Lattice constant c: theory against experiment

Np (P4/nmm)
- calculated, PBEsol: 3.405 Å
- calculated, r²SCAN: 3.475 Å
- experiment: 3.39 Å (β (Ad), form stable at 278-540 C)

rinneite K3NaFeCl6
- calculated, r²SCAN: 13.71 Å
- experiment: 13.84 Å (rinneite)
- experiment: 13.852 Å (diffraction)

NdFe4Al8 (I4/mmm)
- calculated, PBE: 5.037 Å
- calculated, PBEsol: 4.964 Å
- experiment: 5.04 Å (ThMn12 type, X-ray diffraction)

Gd3CuSnS7 (P63)
- calculated, PBE+U: 6.288 Å
- calculated, PBEsol: 6.003 Å
- experiment: 6.151 Å (hexagonal)

SmNi2Ge2 (I4/mmm)
- calculated, PBEsol: 9.873 Å
- experiment: 9.84 Å (single crystal, 295 K, single-crystal X-ray diffraction)
- experiment: 9.809 Å (CeAl2Ga2 type)

CaMg2Sb2 (P-3m1)
- calculated, r²SCAN: 7.577 Å
- calculated, PBE: 7.583 Å
- calculated, PBEsol: 7.463 Å
- experiment: 7.58 Å (CaAl2Si2 type, trigonal, literature diffraction)
- experiment: 7.561 Å (polycrystal, powder X-ray diffraction)

rutile MnO2
- calculated, PBEsol: 2.831 Å
- calculated, r²SCAN: 2.861 Å
- calculated, HSE06: 2.856 Å
- experiment: 2.874 Å (pyrolusite)
- experiment: 2.87 Å (pyrolusite (β, rutile type))

La3Cu4P4O2 (I4/mmm)
- calculated, r²SCAN: 26.93 Å
- experiment: 26.817 Å (Guinier powder X-ray diffraction)

SmAg2Ge2 (I4/mmm)
- calculated, PBEsol: 10.81 Å
- experiment: 11.055 Å (single crystal, 295 K, single-crystal X-ray diffraction)

NaBS2 (R-3c)
- calculated, r²SCAN: 7.47 Å
- calculated, HSE06: 7.575 Å
- experiment: 7.512 Å (diffraction)

GdBi2O4Cl (P4/mmm)
- calculated, PBEsol: 8.867 Å
- experiment: 8.922 Å (diffraction)

LaNi9In2 (P4/mbm)
- calculated, PBE: 4.874 Å
- calculated, r²SCAN: 4.869 Å
- experiment: 4.877 Å (YNi9In2 type)

GeS2 (P42/nmc)
- calculated, HSE06+D3: 11.45 Å
- calculated, PBE+D3(BJ): 10.81 Å
- calculated, r²SCAN+D3(BJ): 10.99 Å
- calculated, rVV10: 10.87 Å
- experiment: 10.975 Å (powder, Rietveld refinement)

LaFeNb2O7Cl (P4/mmm)
- calculated, r²SCAN: 11.92 Å
- experiment: 11.861 Å (powder X-ray diffraction)

Ba4Ga4SnSe12 (P-421c)
- calculated, PBEsol: 6.409 Å
- calculated, PBE0: 6.528 Å
- calculated, PBE: 6.549 Å
- calculated, HSE06: 6.515 Å
- calculated, r²SCAN: 6.538 Å
- experiment: 6.51 Å (tetragonal)
- experiment: 6.51 Å (153 K, diffraction)

TmNi2P2 (I4/mmm)
- calculated, PBEsol: 9.292 Å
- experiment: 9.31 Å